Experiment gives bulk O2Si (P42/mnm) an optical gap of 8.75 eV (single crystal, 290 K, optical absorption threshold). According to HSE06@PBE, the (001) facet of rutile-type O<sub>2</sub>Si (t<sub>film</sub> = 4.0 Å) has a calculated band gap of 3.84 eV. At the DFT-LDA level, trigonal As<sub>3</sub>O<sub>12</sub>Pb<sub>2</sub>Sb (P312) shows a hole mass (harmonic mean over directions) of 0.629 m_e. At the GGA-PBEsol level, the (110) facet of orthorhombic LiN<sub>3</sub>Si<sub>2</sub> (Cmc2<sub>1</sub>) (t<sub>film</sub> = 13.8 Å) shows an ionization energy of 5.57 eV. Experimentally, Cu (Fm-3m) has a mean surface energy of 1.65 J/m². According to r²SCAN, the (001) facet of cubic Cu (Fm-3m) (t<sub>film</sub> = 10.7 Å) (remark: doubtful: it includes the strain energy of another functional's geometry) has a surface energy of 1.70 J/m². According to GGA-PBE, the (11-20) surface of HfZrNi2Sn2 (R3m) (8.7 Å film) has a work function of 4.09 eV. At the rVV10 level, the Al<sub>Ge</sub> defect (site 2 of 4) in monoclinic Ge<sub>4</sub>SSe<sub>2</sub>Te (Pm) (sublattice concentration 1/16) shows a lattice constant a of 4.513 Å, a lattice constant b of 3.951 Å, a lattice constant c of 11.41 Å, a mean distance from the doped site to its nearest neighbour of 2.304 Å and a change in volume per atom of -0.892 %. At the GGA-PBE level, the I<sub>Te</sub> defect in a sheet of Te<sub>2</sub>W (sublattice concentration 1/24) (remark: doubtful: it includes the strain energy of another functional's geometry) shows a substitution energy of 1.26 eV. At the GGA-PBEsol level, orthorhombic GeO<sub>4</sub>Ti (Cmmm) shows a shear modulus (Hill average) of 122.3 GPa and a Young's modulus (Hill average) of 311.0 GPa. At the HSE level, tetragonal GeO<sub>3</sub>Ti (P4mm) (remark: doubtful: the step to a band edge, which was taken from another method's bands, may not hold here) shows a calculated band gap of 3.09 eV. According to GGA-PBEsol, the (11-20) facet of hexagonal TeZr (P-6m2) (t<sub>film</sub> = 15.2 Å) has a work function of 3.73 eV. At the Stillinger-Weber (force field) level, monoclinic Cd<sub>9</sub>HgS<sub>12</sub>Zn<sub>2</sub> (Cm) shows a volume of 24.0 Å³ per atom. According to r²SCAN, the (100) surface of RbAuI3 (C2/m) (11.7 Å film) has a mean distance to the nearest neighbour of 2.850 Å, a distance between the film's outermost nuclei of 11.45 Å and a shortest distance between two atoms of 2.591 Å. At the r2SCAN+SOC level, the Pb<sub>Zr</sub> defect in rocksalt NZr (Fm-3m) (sublattice concentration 1/16) shows a density of states within about 0.4 eV of the Fermi level of 0.306 states/eV per atom. At the PET-OMat-S+D3(BJ) (machine-learned potential) level, a neutral Hf vacancy in HfCl4 (P-1) (30-atom cell, Cl-rich) shows a formation energy of -0.25 eV. As measured, the (110) surface of Fe (Im-3m) has a work function of 5.12 eV ((110) face). At the r²SCAN level, the (110) surface of bcc Fe (Im-3m) (13.8 Å film) shows a work function of 4.88 eV. At the GGA-PBE level, the Si<sub>Al</sub> defect in orthorhombic Al<sub>2</sub>As<sub>3</sub>Ga (Immm) (25% Si doping) shows a density of states within about 0.4 eV of the Fermi level of 0.401 states/eV per atom. In experiments on bulk F2Mg (P42/mnm), the band gap is 12.2 eV. At the HSE06+D3(BJ) level, the (001) facet of rutile F<sub>2</sub>Mg (P4<sub>2</sub>/mnm) (t<sub>film</sub> = 13.7 Å) shows a calculated smallest direct gap of 8.074 eV. At the PBE+D3(BJ) level, a free-standing 2D crystal of rhombohedral Bi<sub>3</sub>Se<sub>4</sub> (R-3m) (1 layer thick) shows a mean distance to the nearest neighbour of 2.903 Å, a height between the outermost atoms of 10.06 Å and a lattice constant a of 4.287 Å. According to GGA-PBEsol, the neutral V<sub>Nb</sub> defect (site 1 of 2) in monoclinic C<sub>4</sub>Nb<sub>2</sub>TaTi (P2/m) (32 atoms/cell) has a density of states within about 0.4 eV of the Fermi level of 0.283 states/eV per atom. At the GGA-PBE level, BaSrZrTiO6 (Pm) shows a density of 5.568 g/cm³, a lattice constant a of 5.778 Å, a lattice constant b of 4.106 Å, a lattice constant c of 5.782 Å, a β of the conventional cell of 90.23 ° and a mean distance from Ti to its 5 nearest neighbours of 1.999 Å. At the r2SCAN+D3(BJ) level, trigonal As<sub>3</sub>In<sub>6</sub>PSb<sub>2</sub> (P31m) shows a longitudinal speed of sound in a polycrystal of 3.948 km/s, a transverse speed of sound in a polycrystal of 2.125 km/s and an elastic Debye temperature of 228.2 K. According to GGA-PBEsol, the neutral V<sub>Mg</sub> defect in trigonal MgSe<sub>2</sub>Zn (P3m1) (36-atom host supercell, chemical potentials taken from the elemental phases) has a formation energy of 4.74 eV. At the r²SCAN level, tetragonal Pb<sub>4</sub>SeTe<sub>3</sub> (P4/mmm) shows a formation energy of -0.54 eV per atom. At the r2SCAN+D3(BJ) level, the neutral Mg<sub>Ag</sub> defect in cubic Ag<sub>3</sub>AuMg<sub>4</sub> (Im-3m) (64-atom host supercell, chemical potentials taken from the elemental phases) shows a formation energy of 0.45 eV.